Calculations on monoclinic Be2MnI6 (space group C2/m, #12) with r²SCAN+U+rVV10 yield a net magnetization of 0.00 μB per atom.
With PBE, we obtain for antiperovskite Ti3InC (space group Pm-3m) a ρ of 5.87 g/cm³, an E_compound − E_competing phases of -10 meV/atom, an energy of cohesion of 5.76 eV per atom and a density of states at the Fermi level of 0.70 per eV per atom.
With HSE06, we obtain for rhombohedral SiBrF3 (space group R3m, #160) an average volume per atom of 32.0 A^3/atom.
With r²SCAN+U, we obtain for monoclinic LiMn2F7 (space group C2/c, #15) a ρ of 3.68 g/cm³ and an E_compound − E_competing phases of 12 meV/atom.
Calculations on orthorhombic RhPd2Pt6 (space group Immm, #71) with PBE yield an average volume per atom of 15.4 A^3/atom.
Calculations on rhombohedral SrMg4PbSb2 (space group R-3m, #166) with r2SCAN yield a net magnetization of 0.00 μB per atom.
With r²SCAN+rVV10, we obtain for olivine-type LiHoSiO4 an average volume per atom of 11.7 A^3/atom.
With r2SCAN, we obtain for Li3AsF6 (space group C2/m) a ρ of 3.03 g/cm³ and an E_compound − E_competing phases of 42 meV/atom.
With r²SCAN+U, we obtain for MnPtF6 (space group Fm-3m) a ρ of 4.71 g/cm³ and an E_compound − E_competing phases of 33 meV/atom. As measured, MnPtF6 (LiSbF6 type, R-3) has a density of 5.64 g/cm³ (powder).
Calculations on monoclinic aluminum phosphate (space group Cc, #9) with r2SCAN yield an average volume per atom of 15.6 A^3/atom. In experiments on AlPO4 (P3121), the volume is 12.86 Å³/atom (diffraction).
Calculations on triclinic MnV(BO3)2 (space group P-1, #2) with r²SCAN+U yield a maximum atomic magnetic moment μ_max of 4.25 μ_B, a net magnetization of 0.00 T and an energy advantage of parallel spin alignment over the best alternative arrangement of -3 meV per magnetic atom.
With r2SCAN, we obtain for PdAs2 (space group Pa-3) a K0 of 122 GPa.